Simulation summary

Compound & Space group & Case & expt. & Theory & Remark & Result \\
\hline
Fe$_{2}$Ni$_{9}$Pt & P4/mmm & under uniaxial strain of +2% in the [100] direction & - & PET-OMat-S (machine-learned potential) & - & cell volume per atom 11.4 A^3/atom \\
HfTi$_{2}$W$_{8}$Zr & P3m1 & biaxially strained by -1.2% in the (0001) plane & - & PET-MAD-S 1.6 (machine-learned potential) & - & strain energy 5.617 meV/atom; average of the two in-plane principal stresses (tension taken as positive) -4.287 GPa \\
GeMgNP & P3m1 & under uniaxial strain of +2% in the [11$\bar{2}$0] direction & - & GGA-PBEsol & - & direction-averaged hole mass m$_{h}$ (harmonic mean) 0.313 m0; strain energy 3.065 meV/atom; σ$_{uniaxial}$ (tensile > 0) 2.897 GPa \\
SnGeSi & Cm & -1.6% biaxial strain in the (001) plane & - & GGA-PBE & doubtful: the gap is so narrow that the bands may be crossed or inverted & computed minimum direct band gap 0.075 eV \\
AsCdClHg & P3m1 & - & - & optB88-vdW & - & lowest ω$_{opt}$(Γ) (< 0 if imaginary) 31.78 cm⁻¹ \\
monoclinic HfMoSe4 & P2/m & - & - & PBE+D3(BJ) & - & electronic DOS in a window of about ±0.2 eV centered on the Fermi energy 0.583 states/eV per atom \\
ferroelectric LiTaO3 & R3c & +1.5% uniaxial strain along [11-20], other dimensions held & - & PET-MAD-S 1.6+D3(BJ) (machine-learned potential) & without LO-TO splitting & highest phonon wavenumber at q = 0 (without LO–TO splitting) 907 cm⁻¹ \\
ordered FeSe$_{0.5}$Te$_{0.5}$ & C222 & - & - & GGA-PBEsol & - & net magnetic moment μ 0.00 μB per atom \\
O$_{6}$SnSrZr$_{2}$ & Amm2 & - & - & HSE06@PBE & - & computed minimum direct band gap 4.611 eV \\
Se$_{2}$SnTe$_{2}$Ti & - & atomically thin sheet, same cell size and shape as HfSnSe$_{2}$Te$_{2}$ & - & rev-vdW-DF2 & doubtful & vacuum work function 5.28 eV \\
ordered Ba$_{0.5}$Ca$_{0.5}$F$_{2}$ & R$\bar{3}$m & - & - & GGA-PBE & - & effective mass of electrons 0.51 m0 \\
NdCoB2 & Pmn21 & - & - & PET-OMat-S (machine-learned potential) & - & Voigt–Reuss–Hill shear modulus 46.61 GPa; aggregate Young's modulus Y (VRH) 124.0 GPa \\
Cl$_{8}$InTa & P2 & - & - & LDA & doubtful: it includes the strain energy of another functional's geometry & E$_{f}$ -1.44 eV atom⁻¹ \\
Ga$_{4}$Mn & Im$\bar{3}$m & biaxially strained by +1.2% in the (001) plane & unstrained Ga4Mn (cubic PtHg4 type, Im-3m): ordered moment = 0.8 μB (for Mn, 1.5 K, neutron powder diffraction) & GGA-PBE & - & max. atomic spin moment m$_{s}$ 1.448 μ_B \\
perovskite NO$_{2}$SrTa & - & biaxially strained by +2.4% in the (001) plane & - & PET-MAD-S 1.6 (machine-learned potential) & - & strain energy 15.32 meV/atom; average of the two in-plane principal stresses (tension taken as positive) 7.638 GPa \\
CHfSiTa & R3m & biaxially strained by +1.2% in the (0001) plane & - & GGA-PBE & - & a 3.245 Å; c-axis length 19.74 Å; D$_{calc}$ 11.06 g/cm^3; ⟨d$_{NN}$⟩ 2.356 Å; shortest center-to-vertex distance in the C coordination polyhedron 2.213 Å; maximum first-shell bond length around carbon 2.270 Å \\
SSeW & - & atomically thin sheet & - & LDA & without LO-TO splitting & highest phonon wavenumber at q = 0 (without LO–TO splitting) 423 cm⁻¹ \\
AlLi$_{3}$SrTe$_{4}$ & P$\bar{4}$3m & biaxially strained by +2% in the (001) plane & - & GGA-PBE & - & effective mass of electrons 0.31 m0 \\
willemite-II Si3N4 & I-43d & - & Si3N4 (amorphous): static permittivity = 7.5 & r²SCAN & - & total (electronic + ionic) dielectric constant 8.9 \\
Hf$_{3}$N$_{6}$Nb$_{2}$Ti & C2/m & under uniaxial strain of -3% in the [001] direction & - & r²SCAN & - & electronic DOS in a window of about ±0.4 eV centered on the Fermi energy 0.340 states/eV per atom; strain energy 12.59 meV/atom; σ$_{uniaxial}$ (tensile > 0) -12.18 GPa \\
MoS$_{3}$Se$_{3}$W$_{2}$ & - & atomically thin sheet, +3% in-plane biaxial strain & - & GGA-PBE & - & direction-averaged hole mass m$_{h}$ (harmonic mean) 1.722 m0; strain energy 24.00 meV/atom; average in-plane stress (tensile positive) 4.096 N/m \\
ordered Si$_{0.5}$Ge$_{0.5}$ & Pmna & [100], [010] shear strain component = +4.5% & Si0.5Ge0.5 (alloy, amorphous): optical gap = 1.43 eV (film, hydrogenated a-Si,Ge:H, about 50 at.% Ge, magnetron sputtered, Tauc plot) & MS2 & - & computed electronic band gap 0.44 eV \\
NiAs-type PtSb & - & - & - & RPBE & - & electronic DOS in a window of about ±0.2 eV centered on the Fermi energy 0.496 states/eV per atom; Fermi velocity averaged over the Fermi surface 7.484 10⁵ m/s \\
CdNb$_{2}$S$_{7}$Zn & C2 & - & - & HSEsol & - & computed minimum direct band gap 1.311 eV \\
HfO2 & P42/nmc & - & HfO2 (P21/c): volume = 11.53 Å³/atom (diffraction) & MACE-MPA-0 (machine-learned potential) & - & cell volume per atom 11.3 A^3/atom \\
O$_{9}$Pb$_{3}$V$_{2}$Zn & P$\bar{3}$m1 & - & - & PBE+U & - & E$_{f}$ -1.90 eV atom⁻¹ \\
CoIr$_{2}$Ru$_{3}$ & C2/m & - & - & LDA & doubtful: it includes the strain energy of another functional's geometry & E$_{f}$ 0.05 eV atom⁻¹ \\
BaIrAgIn2 & I4mm & - & - & r²SCAN & - & computed electronic band gap 0.00 eV \\
BNi$_{4}$Y & P6/mmm & under uniaxial strain of -1.5% in the [11$\bar{2}$0] direction & - & PET-OMAD-S (machine-learned potential) & - & strain energy 1.692 meV/atom; σ$_{uniaxial}$ (tensile > 0) -3.081 GPa \\
spinel LiS$_{4}$Ti$_{2}$ & - & - & - & GGA-PBE & - & computed electronic band gap 0.00 eV \\
Ni6Li6Zn2SnGe & Fmm2 & - & - & PET-OMat-S (machine-learned potential) & - & cell volume per atom 12.5 A^3/atom \\
Zn3P2O8 & C2/c & - & - & GGA-PBE & - & shortest center-to-vertex distance in the P coordination polyhedron 1.527 Å; maximum first-shell bond length around phosphorus 1.583 Å \\